| Crystal | Symmetry | Case | Theory | Calculated band gap E_g [eV] | measured |
|---|---|---|---|---|---|
| NbWC | P4/nmm | - | optB86b-vdW | 0.00 | - |
| Mg3Sn2Te5 | C2/m | - | M11 | 4.50 | - |
| FrTl2NbS4 | I-42m | uniaxial strain ∥ [110]: +0.8% | r²SCANh | 3.42 | - |
| PNO | Cc | biaxial ε_∥ = +1%, (001) plane | HSE06 hybrid DFT | 6.70 | - |
| Nb2O5 | P21/m | - | LDA+U | 2.60 | Nb2O5 (phase not stated): band gap 3.4 eV (approximate) |
| HgSc4As4Se | R3m | +1.5% uniaxial strain along [11-20] | HSE06 hybrid DFT | 2.11 | - |
| A15 V3Ir | - | uniaxial strain ∥ [001]: +1.5% | HSE06 hybrid DFT | 0.00 | unstrained V3Ir (A15, Pm-3n): band gap 0 eV (a metal, no gap) |
| SrBi2O4 | C2/m | uniaxial strain ∥ [001]: +2% | optB88-vdW | 2.69 | - |
| chalcopyrite copper gallium telluride | I-42d | uniaxial strain ∥ [001]: +0.75% | RS-DDH | 1.03 | unstrained CuGaTe2 (chalcopyrite, I-42d): band gap 1.18 eV |
| CsRbGeBr4 | I4mm | biaxial ε_∥ = +1%, (110) plane | DFT-LDA | 1.18 | - |
| LiCaCoH6 | F-43m | biaxial ε_∥ = +2%, (110) plane | PBE0 | 5.18 | - |
| strontium orthostannate (Sr2SnO4) | Pbam | - | DD-RSH-CAM | 5.62 | Sr2SnO4 (Cmce): optical gap 4.6 eV (roughly, at an unstated temperature, by optical absorption) |
| TaTi2Al4 | I4/mmm | - | TM | 0.00 | - |
| ScAlN2 | Cm | on the lattice of ScGaN2 | HISS | 4.37 | - |
| BaFeRhP2 | I-4m2 | uniaxial strain ∥ [001]: -0.5% | HSE06 hybrid DFT | 0.00 | - |
| SrCaAuAs | F-43m | - | GW (G0W0@HSE06) | 0.81 | - |
| Hf2AuB2 | Cmmm | - | MS0 | 0.00 | - |
| WRuCoNi | Pmmm | - | PBEsol+SOC | 0.00 | - |
| SiSSe | Cmmm | 2 GPa | r²SCANh | 2.96 | - |
| Cs2RbRhF6 | R-3 | - | GGA-PBEsol | 2.11 | - |
| Pt2Al3 | I4/mmm | constrained to the Co2Al3 lattice | AM05+SOC | 0.00 | - |
| In2P2S2Te5Se | P1 | uniaxial strain ∥ [010]: -0.5% | mTASK | 1.67 | - |
| lead tetrachloride (PbCl4) | I-42m | 1.5 GPa | sX-LDA | 2.39 | - |
| wurtzite zinc oxide | - | uniaxial strain ∥ [1-100]: -1% | HSE06 hybrid DFT | 2.34 | unstrained ZnO (P63mc): band gap 3.3 eV (298 K) |